compound, symmetry, system, observed, functional, remark, result
tetragonal ordered Ga0.4Al0.6P, I-4m2, at 4.5 GPa, -, DFT (PBE), -, dilatation ΔV/V -4.906 %
rhombohedral Al1 In1 O3, R32, -, -, DFT (r2SCAN), doubtful, hole eff. mass (directional harmonic avg.) 1.752 mₑ
rhombohedral ordered Mg0.5Cd0.5Sc2Al, R-3m, (10-10) plane strained biaxially by -3%, -, PET-OMat-S (machine-learned potential), -, atomic volume 20.1 Å3/atom
InSe, -, "sheet, +3% biaxial strain in its plane", -, HSE06@PBE, -, ionization potential (IP) 5.78 eV
monoclinic ordered CdS0.5Se0.25Te0.25, Pm, at 0.5 GPa, -, DFT (PBEsol), -, distance from Te to its farthest first-shell neighbor 2.790 Å; dilatation ΔV/V -0.914 %
Al5GaN6, P3m1, -, -, DFT (r2SCAN), -, ρ 3.782 g/cm^3; mean nearest-neighbour (NN) spacing 1.896 Å; unit-cell parameter a 3.118 Å; lattice constant c 15.05 Å; Al-site bond length averaged over the 4 nearest neighbours 1.894 Å
In3GaO6, R3, "+2% biaxial strain in the (0001) plane, other dimensions held", -, HSE06@PBE, -, calculated smallest direct gap 2.681 eV
MgPb2S2Se, Immm, -, -, DFT (LDA), -, atomic volume 23.1 Å3/atom
cubic WSe3 (tungsten triselenide), Pm-3m, -, -, DFT (PBE), without LO-TO splitting, maximum zone-center phonon frequency (no LO-TO splitting) 226 1/cm
monoclinic Ba2 O9 Sr1 Ti3, Pm, (001) plane strained biaxially by +1.2%, -, WC, -, average electron effective mass 0.58 mₑ
Sb2SSeI2, Pmn21, -1.2% uniaxial strain along [010], -, MACE-MPA-0+D3(BJ) (machine-learned potential), -, E(ε) − E(0) 0.384 meV/atom; longitudinal stress in uniaxial tension (+) or compression (−) -0.329 GPa
tetragonal Ga3 Pt1 Y1, I-4m2, -, -, SevenNet-l3i5 (machine-learned potential), -, atomic volume 18.7 Å3/atom
cubic C1 Co3 Zn1, Pm-3m, -, -, DFT (PBE), -, c44 90.91 GPa; maximum spin magnetic moment on a single atom 0.393 Bohr magnetons; Poisson's ratio (Voigt–Reuss–Hill average) 0.281; aggregate compressional wave velocity VP 6.779 km s⁻¹; transverse elastic wave velocity in the polycrystal 3.743 km s⁻¹; Debye temperature (elastic) 568.8 K
hexagonal Ge1 Hf1 Rh1, P-62m, (10-10) plane strained biaxially by +3%, -, DFT (PBE), -, DOS near EF (about ±0.2 eV) 0.585 states/eV per atom
rhombohedral Hf1 S8 Sn3, R-3m, -, -, optB88-vdW, -, calculated E_gap 0.64 eV
trigonal N8 Nb5 Ta2 V1, P3m1, at 9 GPa, -, DFT (r2SCAN), -, unit-cell parameter a 3.098 Å; lattice constant c 23.69 Å; ρ 8.344 g/cm^3; mean nearest-neighbour (NN) spacing 1.936 Å; shortest V–X distance (X in the first shell) 1.831 Å; distance from V to its farthest first-shell neighbor 1.896 Å
cubic TiO2 (titanium dioxide), Fd-3m, "uniaxial [001] strain of -2.4%, laterally clamped", -, PET-MAD-S 1.6 (machine-learned potential), -, E(ε) − E(0) 4.527 meV/atom; longitudinal stress in uniaxial tension (+) or compression (−) -2.513 GPa
rhombohedral Cd3 O4 Sr1, R-3m, at the lattice parameters of SrCa3O4, -, DFT (PBE), -, calculated E_gap 0.35 eV
tetragonal ordered SrZr0.5Ti0.5O3, I4/m, -, -, MACE-MPA-0 (machine-learned potential), -, relative energy vs. the P4/mmm polymorph -28.21 meV/atom
monoclinic ordered MoS0.75Te1.25, Pm, +3% biaxial (001) strain at constant perpendicular cell length, -, PBE+D3(BJ), -, mean nearest-neighbour (NN) spacing 2.577 Å; shortest Te–X distance (X in the first shell) 2.695 Å; distance from Te to its farthest first-shell neighbor 2.809 Å
monoclinic Mo2 N4 Nb1 Zr1, P2/m, (001) plane strained biaxially by -1.5%, -, DFT (PBEsol), -, unit-cell parameter a 4.949 Å; lattice parameter b 2.855 Å; lattice constant c 5.807 Å; ρ 8.746 g/cm^3; mean nearest-neighbour (NN) spacing 2.169 Å; shortest N–X distance (X in the first shell) 2.137 Å
tetragonal Cu1 Ni1 O2, P4/mmm, -, -, MACE-MPA-0 (machine-learned potential), -, atomic volume 9.5 Å3/atom
PdNi2, I4/mmm, spins ferromagnetic, -, SCAN, -, net magnetic moment μ 0.64 μ_B/atom
MnP-type nickel monosilicide, -, -, volume = 12.09 Å³/atom (diffraction), DFT (PBEsol), -, atomic volume 11.8 Å3/atom